* SnSi$_5$C$_3$Ge$_3$ (P3m1): PBEsol heat of formation 0.36 eV/atom
* Cd$_8$Se$_3$Te$_5$ (Pm), Pm ordered phase, 54% dissimilar pairs: r2SCAN heat of formation -0.62 eV/atom
* TaNbSe$_5$ (I4mm): PBEsol heat of formation -0.22 eV/atom
* AlB$_5$P$_6$ (Amm2): PBE+D3(BJ) heat of formation 0.15 eV/atom
* W$_2$PtS$_4$Se$_2$ (Cm): PBE+D3(BJ) heat of formation -0.50 eV/atom
* GeSn$_4$C$_5$ (R3m): rev-vdW-DF2 heat of formation 1.03 eV/atom
* Zr$_3$Au$_4$ (R$\bar{3}$): SevenNet-0 (machine-learned potential) heat of formation -0.53 eV/atom
* GaScAl$_2$O$_6$ (Imm2): SevenNet-l3i5 (machine-learned potential) heat of formation -2.73 eV/atom
* NaNb4O5F (P4/mmm): r2SCAN heat of formation -2.53 eV/atom
* RbLiMgF$_4$ (P4/mmm): PBEsol heat of formation -3.01 eV/atom
* bismuth manganite (Pm$\bar{3}$m): rev-vdW-DF2 heat of formation -1.50 eV/atom
* CdSnS$_3$ (R$\bar{3}$): PET-OMat-S+D3(BJ) (machine-learned potential) heat of formation -0.55 eV/atom
* FeCoNi$_2$ (C2/m): PBE heat of formation -0.02 eV/atom
* GaAlO$_3$ (R32): LDA heat of formation -2.86 eV/atom
* ScTi3N4 (Cmmm): PBEsol heat of formation -2.00 eV/atom
* HoNi9Si4 (No. 140): PBE heat of formation -0.58 eV/atom
* PtAgCuNi (Pmmm): PET-OMat-S (machine-learned potential) heat of formation 0.01 eV/atom
* HfTiS$_4$ (Pc): PBEsol (remark: doubtful: it includes the strain energy of another functional's geometry) heat of formation -1.45 eV/atom
* BaHfIr$_6$Si$_4$ (P6/mmm): SCAN (remark: doubtful: it includes the strain energy of another functional's geometry) heat of formation -0.68 eV/atom
* Zr$_9$Co$_2$P$_4$ (P4/mbm): PBE heat of formation -0.98 eV/atom
* orthorhombic platinum silicide (Pnma): PET-OMAD-S (machine-learned potential) heat of formation -0.74 eV/atom; vs measured: formation enthalpy = -120 kJ/mol, or -0.62 eV/atom (298.15 K)
* Sc2InN3 (P4/mmm): PBEsol heat of formation -1.28 eV/atom
* NbNiSi (P4$_2$22): r2SCAN (remark: doubtful: it includes the strain energy of another functional's geometry) heat of formation -0.06 eV/atom
* Ga2NAs (P3m1): PBEsol heat of formation -0.13 eV/atom
* GaBSF$_4$ (F$\bar{4}$3m): PBEsol heat of formation -1.69 eV/atom
* BaPbZrNbO6 (F-43m): r2SCAN (remark: doubtful: it includes the strain energy of another functional's geometry) heat of formation -2.87 eV/atom
* PbPN3 (Amm2): MACE-MPA-0 (machine-learned potential) heat of formation 0.36 eV/atom
* HgLaTe2 (R-3m): PBEsol+D3 (remark: doubtful: it includes the strain energy of another functional's geometry) heat of formation -0.75 eV/atom
* MnTlOF3 (P21): PBE+U heat of formation -2.16 eV/atom
* SbNbO4 (Cmmm): revPBE (remark: doubtful: it includes the strain energy of another functional's geometry) heat of formation -1.76 eV/atom
* NbSiCSn (P3m1): rVV10 heat of formation 0.54 eV/atom
* SrIn$_2$Ag (P4/mmm): r2SCAN+D3(BJ) (remark: doubtful: it includes the strain energy of another functional's geometry) heat of formation -0.30 eV/atom